crystal & space group & system & theory & average volume per atom [Å³ per atom] & experiment \\
\hline
rock-salt strontium oxide & Fm$\bar{3}$m, #225 & - & DFT (LDA) & 16.3 & volume = 17.19 Å³/atom (298 K, diffraction) \\
cubic BaF2 & Fm-3m & at 6 GPa & DFT-PBEsol & 17.7 & BaF2 (Fm-3m) at ambient pressure: volume = 19.86 Å³/atom (diffraction) \\
gallium phosphide & - & - & GFN1-xTB (tight binding) & 22.5 & volume = 20.24 Å³/atom (diffraction) \\
wurtzite GaN & P63mc & +1.6% biaxial strain in the (11-20) plane & PET-OMat-S (machine-learned potential) & 12.0 & unstrained GaN (P63mc): volume = 11.52 Å³/atom (diffraction) \\
nickeline (nickel arsenide) & - & -1.5% uniaxial deformation along [0001] & optB88-vdW & 14.8 & unstrained NiAs (P63/mmc): volume = 14.07 Å³/atom (diffraction) \\
hexagonal BaGeHSc & P$\bar{6}$m2, #187 & - & DFT-r2SCAN & 23.0 & - \\
β-magnesium silicide & - & +3% uniaxial deformation along [111] & DFT-PBEsol & 21.5 & unstrained Mg2Si (Fm-3m): volume = 21.22 Å³/atom (diffraction) \\
trigonal GaInN$_3$Sc & P3m1, #156 & - & DFT-PBEsol & 11.0 & - \\